Simulation summary

[DFT-LDA] Cl16Ga4Hg11P4 [C2/m]: unit-cell edge length a = 12.65 Å, lattice constant b = 7.001 Å, unit-cell edge length c = 21.76 Å, density = 5.497 g/cm3, mean distance to the closest neighbouring atom = 2.259 Å, angle β between the conventional lattice vectors a and c = 94.94 ° [lab value: a = 12.762, b = 7.353, c = 22.04 Å (293 K, X-ray diffraction, on the paper's own axes)]
[GGA-PBEsol] Co3Ni3P2As4 [Cm], +0.8% biaxial strain in the (010) plane: unit-cell edge length a = 18.50 Å, lattice constant b = 3.358 Å, unit-cell edge length c = 5.015 Å, density = 7.618 g/cm3, mean distance to the closest neighbouring atom = 2.241 Å, shortest As–X distance (X in the first shell) = 2.259 Å
[GGA-PBEsol] LiNaNb2O6 [R3], uniaxially strained by +2% along [0001]: unit-cell edge length a = 5.309 Å, unit-cell edge length c = 14.07 Å, density = 4.520 g/cm3, mean distance to the closest neighbouring atom = 1.954 Å, shortest O–X distance (X in the first shell) = 1.881 Å, maximum first-shell bond length around oxygen = 2.297 Å
[GGA-PBEsol] Ni2PdPtSi4 [Pm], +2.4% (100) biaxial strain: unit-cell edge length a = 5.229 Å, lattice constant b = 3.513 Å, unit-cell edge length c = 11.89 Å, density = 8.075 g/cm3, mean distance to the closest neighbouring atom = 2.346 Å, shortest Pt–X distance (X in the first shell) = 2.411 Å